Computed values

Q: What does TPSS give for Al2Au2Th [No. 129] (+1.5% (110) biaxial strain)?
A: The calculated energy band gap is 0.00 eV.

Task: estimate the GGA-PBEsol result for CFKO3Sr [No. 187] (+3% [0001] uniaxial strain) (remark: doubtful).
Answer: directional harmonic mean hole mass ⟨1/mh*⟩⁻¹ 1.762 m_e

Q: What does GGA-PBEsol give for AgCu5NiPt [No. 25]?
A: The d_max from Ag to its first coordination shell is 2.743 Å.

Task: estimate the HSE06@PBE result for a two-dimensional crystal of S2Sn (uniaxial strain of +0.8% parallel to the shortest primitive vector).
Answer: IP 7.39 eV

In the lab, BaHf0.5Ti0.5O3 (alloy, amorphous) shows an optical gap of 4.6 eV (film, direct allowed transition fit, spectroscopic ellipsometry).
Q: What does PBE0 give for Ba2HfO6Ti [No. 225]?
A: The calculated energy band gap is 4.56 eV.

Task: estimate the r²SCAN result for L12 Pt3Sn [Pm-3m].
Answer: electronic density of states near the Fermi level (within about 0.2 eV) 0.277 states/eV per atom and average Fermi velocity 3.223 10⁵ m/s

Experiment gives InP (zinc blende (B3), F-43m) a highest zone-centre phonon of 306.9 cm⁻¹ (confocal micro-Raman).
Q: What does PET-OMat-S (machine-learned potential) give for wurtzite InP [P63mc] (remark: without LO-TO splitting)?
A: The ω_max(Γ) is 313 cm^-1.

As measured, AsNa3 (P63/mmc) has a formation enthalpy of -205 kJ/mol (single crystal, 298.15 K).
Task: estimate the GGA-PBEsol result for AsNa3 [No. 194].
Answer: formation energy -0.40 eV atom⁻¹

Task: estimate the GFN1-xTB (tight binding) result for Ge3Si5 [Cm] (+0.75% uniaxial strain along [100]).
Answer: lowest zone-center optical phonon frequency (negative if imaginary) 69.97 cm^-1

Q: What does PET-MAD-S 1.6 (machine-learned potential) give for GaN3Sc2 [No. 6]?
A: The formation energy is -1.42 eV atom⁻¹.

Task: estimate the DFT-LDA result for Cs2TlBiF6 [Fm-3m] (remark: doubtful: it includes the strain energy of another functional's geometry).
Answer: formation energy -2.52 eV atom⁻¹

Task: estimate the MACE-MPA-0 (machine-learned potential) result for Cr2P4PdRu [No. 164] (+2.4% (0001) biaxial strain).
Answer: total energy per atom referenced to zero strain 10.23 meV per atom and half-trace of the in-plane stress tensor (compression negative) 5.068 GPa

Q: What does vdW-DF-cx give for LiO6RbTa2 [No. 155] (remark: doubtful: it includes the strain energy of another functional's geometry)?
A: The formation energy is -2.72 eV atom⁻¹.

Task: estimate the PET-MAD-S 1.6+D3(BJ) (machine-learned potential) result for CdCl6Cs2Pb [No. 123] (-0.5% (001) biaxial strain).
Answer: total energy per atom referenced to zero strain 0.331 meV per atom and half-trace of the in-plane stress tensor (compression negative) -0.334 GPa

Task: estimate the PET-OMat-S (machine-learned potential) result for Hf5NbN6 [P2/m].
Answer: incompressibility 256 GPa

Task: estimate the MACE-MPA-0 (machine-learned potential) result for BaCd2Se3 [Cmmm] (at 2 GPa).
Answer: atomic volume 30.8 Å^3/atom